{"compound": "BaMg2Sb2", "space_group": "I4/mmm", "method": "HSE12", "theoretical largest gap near EF [eV]": 1.081, "theoretical energy gap between occupied and unoccupied states [eV]": 1.081}
{"compound": "Ba4PtO6", "space_group": "R-3c", "system": "niobium incorporated on the platinum sublattice, substituted fraction x = 1/4", "method": "r2SCAN meta-GGA", "theoretical largest gap near EF [eV]": 2.077, "theoretical energy gap between occupied and unoccupied states [eV]": 0.000}
{"compound": "r-boron nitride", "system": "neutral interstitial hydrogen, 64-site supercell", "method": "r2SCAN+rVV10", "theoretical largest gap near EF [eV]": 3.619, "theoretical energy gap between occupied and unoccupied states [eV]": 0.301, "lab value": "undoped BN (3-layer polytype, R3m): optical gap 5.95 eV (8 K, micro-photoluminescence)"}
{"compound": "MgPbSSe", "space_group": "P2/m", "method": "HISS", "theoretical largest gap near EF [eV]": 1.425, "theoretical energy gap between occupied and unoccupied states [eV]": 1.425}
{"compound": "InGa3Al2As6", "space_group": "P1", "system": "Hg substituting for In, 1 in 4", "method": "r2SCAN meta-GGA", "theoretical largest gap near EF [eV]": 0.633, "theoretical energy gap between occupied and unoccupied states [eV]": 0.000}
{"compound": "greenockite (cadmium sulfide)", "system": "tellurium incorporated on the cadmium sublattice, substituted fraction x = 1/24", "method": "HSE06 hybrid DFT", "theoretical largest gap near EF [eV]": 1.310, "theoretical energy gap between occupied and unoccupied states [eV]": 1.310, "lab value": "undoped CdS (P63mc): band gap 2.4 eV (295 K)"}
{"compound": "Al2NP", "space_group": "Pmc21", "system": "carbon incorporated on the nitrogen sublattice, substituted fraction x = 1/16", "method": "r2SCAN+D3(BJ)-ATM", "theoretical largest gap near EF [eV]": 0.910, "theoretical energy gap between occupied and unoccupied states [eV]": 0.000}
{"compound": "cadmium silicon phosphide", "space_group": "I-42d", "method": "PBEsol0", "theoretical largest gap near EF [eV]": 2.584, "theoretical energy gap between occupied and unoccupied states [eV]": 2.584, "lab value": "band gap 2.2 eV (chalcopyrite, 0 K)"}
{"compound": "strontium orthostannate", "space_group": "Pbam", "system": "neutral strontium interstitial, 28-site supercell", "method": "HISS", "theoretical largest gap near EF [eV]": 1.443, "theoretical energy gap between occupied and unoccupied states [eV]": 1.334, "lab value": "undoped Sr2SnO4 (Cmce): optical gap 4.6 eV (roughly, at an unstated temperature, by optical absorption)"}
{"compound": "BaYSe2F", "space_group": "P4/mmm", "method": "HISS+SOC", "theoretical largest gap near EF [eV]": 2.758, "theoretical energy gap between occupied and unoccupied states [eV]": 2.758}
{"compound": "MgCdZn2S4", "space_group": "P3m1", "method": "LDA+U", "theoretical largest gap near EF [eV]": 1.619, "theoretical energy gap between occupied and unoccupied states [eV]": 1.619}
{"compound": "Li5PbNb2O8", "space_group": "P2", "system": "far pair", "method": "HSE06 hybrid DFT", "theoretical largest gap near EF [eV]": 1.800, "theoretical energy gap between occupied and unoccupied states [eV]": 0.761}
{"compound": "Cs2RbOCl", "space_group": "Cmcm", "system": "fluorine incorporated on the oxygen sublattice, substituted fraction x = 1/6", "method": "r2SCAN+D4", "remark": "doubtful: the moment doesn't fit the electron count, so bands are partly filled on this k-mesh", "theoretical largest gap near EF [eV]": 1.359, "theoretical energy gap between occupied and unoccupied states [eV]": 0.000}
{"compound": "ordered ReSe0.5Te1.5", "space_group": "P-1", "system": "neutral tellurium interstitial, 36-site supercell", "method": "PBE0", "theoretical largest gap near EF [eV]": 1.086, "theoretical energy gap between occupied and unoccupied states [eV]": 1.086}
{"compound": "H6CdI2C2N2O2", "space_group": "P-1", "system": "neutral iodine vacancy defect, 30-site supercell", "method": "HSE06+D3", "theoretical largest gap near EF [eV]": 1.642, "theoretical energy gap between occupied and unoccupied states [eV]": 1.054, "net spin magnetization integrated over the cell [μ_B]": 1, "maximum atom-resolved spin moment [μ_B]": 0.308}
{"compound": "Ga4Al2P3Sb3", "space_group": "Pm", "system": "boron incorporated on the gallium sublattice (next to 1 P and 3 Sb), substituted fraction x = 1/8", "method": "HSE06 hybrid DFT", "theoretical largest gap near EF [eV]": 0.669, "theoretical energy gap between occupied and unoccupied states [eV]": 0.669}